DFT results

We ran r2SCAN+D3(BJ) on CsMg4SbAs2 [P4/mmm] (remark: doubtful: it includes the strain energy of another functional's geometry) and found that its ΔEf is -0.74 eV per atom.
When orthorhombic Sr2HgAsSb [Cmc21] is calculated with BEEF-vdW, the ΔEf is -0.80 eV per atom.
When Zr2Ta2C3 [C2/m] is calculated with PET-OMat-S (machine-learned potential), the V/N is 13.7 Å^3/atom.
We ran rVV10 on orthorhombic Zr2Al3 [Fdd2] (-1% isotropic strain within the (001) plane) and found that its density of states within about 0.2 eV of the Fermi energy is 0.570 states/eV per atom, its total energy per atom referenced to zero strain is 2.715 meV/atom and its mean biaxial stress (tension positive) is -2.457 GPa.
We ran r²SCAN on hexagonal molybdenum phosphide [P63/mmc] (+2% isotropic strain within the (0001) plane) and found that its V/N is 14.9 Å^3/atom. Measurements on unstrained MoP (P-6m2) find a volume of 14.35 Å³/atom (diffraction).
When trigonal TiPd2O6 [P-31m] is calculated with GGA-PBEsol (remark: doubtful), the harmonic average of the effective mass of holes over crystal directions is 1.101 m₀.
We ran SevenNet-l3i5 (machine-learned potential) on tetragonal BaYAlO4 [I4mm] and found that its C44 is 71.17 GPa, its Poisson's ratio (Voigt–Reuss–Hill average) is 0.252, its longitudinal wave speed cL in a polycrystal is 6.021 km/s, its polycrystalline shear wave velocity is 3.466 km/s and its Debye temperature from elastic constants is 480.3 K.
When orthorhombic Ca2Pt2Ga [Immm] is calculated with GGA-PBEsol, the density of states within about 0.2 eV of the Fermi energy is 0.424 states/eV per atom, the G_VRH is 38.80 GPa, the Young's modulus E in the Hill approximation is 101.7 GPa, the Poisson's ratio (Voigt–Reuss–Hill average) is 0.310, the longitudinal wave speed cL in a polycrystal is 4.033 km/s and the polycrystalline shear wave velocity is 2.115 km/s.
We ran r²SCAN on cubic LaNi7O12 [Im-3] (at a pressure of 9 GPa) and found that its net spin moment is 0.35 μB per atom.
When tetragonal Zn3Se2Te [I-4m2] is calculated with PET-MAD-S 1.6 (machine-learned potential), the ΔEf is -0.76 eV per atom.
We ran r²SCAN on cubic Ba4Co [Pm-3m] and found that its V/N is 48.1 Å^3/atom.
We ran MACE-MPA-0 (machine-learned potential) on rhombohedral Fe3Cu2 [R-3m] (remark: not the ground state) and found that its G_VRH is 25.49 GPa, its Young's modulus E in the Hill approximation is 71.20 GPa, its C11 is 192.2 GPa, its C12 is 93.34 GPa, its C13 is 59.02 GPa and its C33 is 225.2 GPa.